Calculated properties

Si(111)/Gd5Si3 interface
functional: r2SCAN with HSE06 band edges
remark: 4f levels left out
Schottky barrier height for electrons: 0.270 eV
Schottky barrier height for holes: 0.849 eV

Pnnm Pd2B(101) on P63/mmc Mg(0001), fit 4
functional: r2SCAN+rVV10
work per unit area to separate the interface into two free surfaces: 2.74 J/m²
smallest cross-interface atomic separation: 2.49 Å
work function difference (film minus the substrate): 1.18 eV

fcc Au(111)/cubic Rb2TeCl6(111) interface, fit 2
functional: r2SCAN+rVV10 with HSE06 band edges
remark: this method failed a lab check: a barrier's change between two metals on one substrate
Schottky barrier height for electrons: 1.16 eV
Schottky barrier height for holes: 1.92 eV

tetragonal Th3Ge2 (No. 127)
functional: DFT-r2SCAN
mean atomic volume: 26.6 A^3/atom
experimental value: volume = 26.51 Å³/atom (diffraction)

film of orthorhombic BiInO3(010) on chalcopyrite CuAlTe2(110)
functional: r2SCAN+rVV10
work per unit area to separate the interface into two free surfaces: 1.30 J/m²
smallest cross-interface atomic separation: 1.76 Å
interface dipole (ID): -0.582 eV

P2/c ZnWO4(110) on Cmc21 BaMgF4(010)
functional: r2SCAN+rVV10
work per unit area to separate the interface into two free surfaces: 0.598 J/m²
smallest cross-interface atomic separation: 2.01 Å
interface dipole (ID): 0.545 eV

film of thortveitite-type In2Si2O7(010) on tetragonal Sr4P2O(001)
functional: r2SCAN+rVV10
work per unit area to separate the interface into two free surfaces: 2.18 J/m²
smallest cross-interface atomic separation: 2.38 Å
interface dipole (ID): 0.667 eV

film of hexagonal Mg(0001) on hexagonal Hf(0001), fit 2
functional: r2SCAN+rVV10
work per unit area to separate the interface into two free surfaces: 2.38 J/m²
smallest cross-interface atomic separation: 2.94 Å
work function difference (film minus the substrate): -0.737 eV

film of bcc Cs(110) on trigonal La2O2S(01-11)
functional: r2SCAN+rVV10
remark: this method failed a lab check: work of separation
work per unit area to separate the interface into two free surfaces: 0.220 J/m²

Ge(111)/Lu5Si3 interface
functional: r2SCAN with HSE06 band edges
Schottky barrier height for electrons: 0.558 eV
Schottky barrier height for holes: 0.0945 eV

hexagonal WSe2(0001) covered by cubic ZnSe(100), fit 2
functional: r2SCAN+rVV10 with HSE06 band edges
valence band discontinuity ΔE_v (positive if higher in the film): -0.215 eV
conduction band discontinuity ΔE_c (positive if higher in the film): 0.711 eV

Fm-3m K2O(111) on P21 Te2O5(001), fit 2
functional: r2SCAN+rVV10 with HSE06 band edges
valence band discontinuity ΔE_v (positive if higher in the film): 2.17 eV
conduction band discontinuity ΔE_c (positive if higher in the film): 2.05 eV

rhombohedral AgScO2(01-12) covered by fluorite CaF2(111), fit 3
functional: r2SCAN+rVV10 with HSE06 band edges
valence band discontinuity ΔE_v (positive if higher in the film): -4.06 eV
conduction band discontinuity ΔE_c (positive if higher in the film): 1.91 eV

Tl2ZrO3 (P21/m)
functional: DFT-r2SCAN
mean atomic volume: 19.9 A^3/atom

a-Al2O3 covered by Pt3Lu
functional: r2SCAN with HSE06 band edges
remark: a learned potential made the glass; doubtful
Schottky barrier height for holes: 3.73 eV

film of bcc Nb(110) on orthorhombic Cs2S3(110)
functional: r2SCAN+rVV10
smallest cross-interface atomic separation: 2.44 Å
interface dipole (ID): 1.45 eV

film of cubic TiN(100) on orthorhombic BaBr2(100)
functional: r2SCAN+rVV10
remark: this method failed a lab check: work of separation
work per unit area to separate the interface into two free surfaces: 0.349 J/m²

tetragonal ZnSiAs2(110) covered by cubic Gd2O3(110)
functional: r2SCAN+rVV10 with HSE06 band edges
remark: 4f levels left out
valence band discontinuity ΔE_v (positive if higher in the film): -3.31 eV
conduction band discontinuity ΔE_c (positive if higher in the film): 0.386 eV

interface between Cu(111) and TiC(110) (rock salt structure)
functional: r2SCAN+rVV10
metal–substrate distance: 1.81 Å

cubic GaAs(110) covered by rhombohedral NaTmS2(10-14), fit 2
functional: r2SCAN+rVV10 with HSE06 band edges
remark: 4f levels left out
valence band discontinuity ΔE_v (positive if higher in the film): -1.56 eV
conduction band discontinuity ΔE_c (positive if higher in the film): 0.302 eV

GeS/PbI2 heterobilayer
functional: r2SCAN+rVV10 with HSE06 band edges
conduction band discontinuity ΔE_c (positive if higher in the top layer): 1.16 eV

monoclinic NiTeO4 (No. 14)
functional: r2SCANh
magnetic moment per atom: 0.00 μ_B/atom

P-62m TaN(10-11) on Cmcm Ca3VN3(100), fit 2
functional: r2SCAN+rVV10
remark: this method failed a lab check: work of separation
work per unit area to separate the interface into two free surfaces: 1.73 J/m²

In(101) on C-ended W2C(110) (ζ-Fe2N structure)
functional: r2SCAN+rVV10
reversible work per unit area to separate the interface into two free surfaces: 1.86 J/m²
work of adhesion (limited to the metal's work of cohesion): 1.03 J/m²
equilibrium contact angle: 0 °
metal–substrate distance: 2.19 Å

film of rhombohedral CuAlO2(01-12) on cubic HfO2(110)
functional: r2SCAN+rVV10
work per unit area to separate the interface into two free surfaces: 1.36 J/m²
smallest cross-interface atomic separation: 1.77 Å
interface dipole (ID): 1.09 eV

cubic Dy2FeGa6 (No. 225)
functional: DFT-r2SCAN
r2SCAN work of adhesion to Mg(0001): 1.60 J/m²

I4/mmm MoSi2(001) on R-3m SrZrN2(10-14)
functional: r2SCAN+rVV10
smallest cross-interface atomic separation: 1.72 Å
interface dipole (ID): 2.26 eV

tetragonal W5Si3(110)/cubic AlAs(110) interface
functional: r2SCAN+rVV10 with HSE06 band edges
remark: this method failed a lab check: a barrier's change between two metals on one substrate
Schottky barrier height for electrons: 0.824 eV
Schottky barrier height for holes: 1.16 eV

film of cubic SrTiO3(110) on cubic Mg2Sn(110)
functional: r2SCAN+rVV10
work per unit area to separate the interface into two free surfaces: 1.51 J/m²
smallest cross-interface atomic separation: 1.94 Å
interface dipole (ID): -0.198 eV

a-Al2O3 covered by Re3Cr
functional: r2SCAN with HSE06 band edges
remark: a learned potential made the glass; doubtful
Schottky barrier height for holes: 4.08 eV

film of rhombohedral SrNiF6(11-20) on h-YInO3(10-10)
functional: r2SCAN+rVV10
work per unit area to separate the interface into two free surfaces: 0.785 J/m²
smallest cross-interface atomic separation: 2.28 Å
interface dipole (ID): 1.90 eV

film of tetragonal MgH2(101) on monoclinic Te2O5(001), fit 2
functional: r2SCAN+rVV10
work per unit area to separate the interface into two free surfaces: 1.17 J/m²
smallest cross-interface atomic separation: 2.01 Å
interface dipole (ID): -0.979 eV